First-principles data

r²SCAN run on BC2N (No. 160) finished: volume per atom = 5.8 Å^3/atom
GGA-PBE run on GaSc (No. 63) finished: volume per atom = 20.2 Å^3/atom; vs lab value: volume 19.98 Å³/atom (diffraction)
r²SCAN run on Ru2PaY (No. 225) finished: volume per atom = 19.8 Å^3/atom
r²SCAN run on MgK2Cl4 (No. 139) finished: volume per atom = 27.2 Å^3/atom
r²SCAN run on Cd4OF6 (No. 137) finished: volume per atom = 13.9 Å^3/atom; vs lab value: volume 13.82 Å³/atom (293 K, diffraction)
r2SCAN+rVV10 run on CuSbI (No. 166) finished: volume per atom = 29.6 Å^3/atom
r²SCAN run on Mo8B4H (No. 111) finished: volume per atom = 11.4 Å^3/atom
r2SCAN+rVV10 run on Ba4Ge4H (Pmc21) finished: volume per atom = 29.2 Å^3/atom